Simulation summary

Calculations on Hg3TeS2 [Cc] with DFT-r2SCAN yield a formation energy per atom of -0.19 eV/atom. With DFT-r2SCAN, we obtain for the NbCoSi (101) surface [Pnma] (without spin polarization) a γ_surf of 2.84 J m-2. With DFT-r2SCAN, we obtain for a neutral Al vacancy in Au2HfAl [Fm-3m] a vacancy-induced Δμ_tot of 0.00 μB. With r2SCAN, from the Fermi surface, we obtain for Mn4Co3 [R-3] a ⟨ω_p⟩ of 2.79 eV. Calculations on the (10-14) surface of SnSb3 [R-3m] with r2SCAN+rVV10 yield a γ_surf of 0.44 J m-2. Calculations on a neutral O vacancy in ZrW2O8 [P213] (O-rich) with DFT-HSE06 yield a formation energy of 4.77 eV. With DFT-r2SCAN, we obtain for Fe5Si2B [I4/mcm] a formation energy per atom of -0.22 eV/atom. Calculations on the NaPb2IO6 (10-1) surface [P2_1/c] with band alignment in G0W0 (on r2SCAN's bands) yield an E_vac − E_VBM at the G0W0 level of 7.09 eV and a G0W0 electron affinity of 2.19 eV. With DFT-HSE06, we obtain for CdSiAsP [Cc] a cell volume per atom of 22.6 A^3/atom. Calculations on Ca4Al6O13 [I-43m] with DFT-r2SCAN yield a bulk modulus of 101 GPa. With DFT-r2SCAN, we obtain for the Hf5TaGe4 (121) surface [P4/m] a γ_surf of 1.89 J m-2. With DFT-r2SCAN, we obtain for the Ca4Ni2CuC5 (100) surface [C2/m] (without spin polarization) an electron work function of 2.57 eV. With PBEsol ΔSCF, scaled to measurement, we obtain for La2SiO5 [P2_1/c] an estimated E_abs (Ce³⁺, lowest 4f→5d) of 3.52 eV. Calculations on Mn3Au11 [C2/m] with DFT-r2SCAN yield a maximum magnetic moment on an individual atom of 4.31 μB, a μ_0M_s of 0.00 T, a magnitude of the spin polarization at the Fermi level of 0.00 % and an energy of the lowest non-ferromagnetic order relative to the ferromagnetic state of -8 meV per magnetic atom. Calculations on Sc2Ti2O7 [C2/m] with r2SCAN+rVV10 yield a magnetization M of 0.00 μB per atom. With DFT-r2SCAN, we obtain for Ca3Au3In [Cmcm] a density of 7.81 g/cm^3, an energy relative to competing phases of 50 meV atom⁻¹, an atomization energy per atom of 3.47 eV/atom and a total DOS at the Fermi energy of 0.49 per eV per atom.